Simulation summary

Compound  Symmetry  Case  Functional  Volume [Å³/atom]  measured
LaPt2ZnAg  F222  -  HSE12  20.3  -
Mg2 Se4 Te1 Zn3  No. 44  at 4 GPa  SevenNet-0 (machine-learned potential)  24.4  -
Fe1 Ni1 Pt2  No. 123  under uniaxial strain of -0.75% in the [001] direction  DFT-r2SCAN  13.5  -
Al1 Ge1 Si2  No. 8  -  LAK  17.2  -
Cl2 F2 K1 Ti1  No. 123  -  DFT-r2SCAN  21.0  -
Ge1 Ni3  No. 194  under uniaxial strain of +1.2% in the [1-100] direction  r²SCAN+rVV10  11.0  -
β-ZrSi  No. 63  -  DFT-PBEsol  17.2  volume 17.49 Å³/atom (diffraction)
Sc4AlGa3  Cm  at 10 GPa  PET-OMAD-S (machine-learned potential)  17.1  -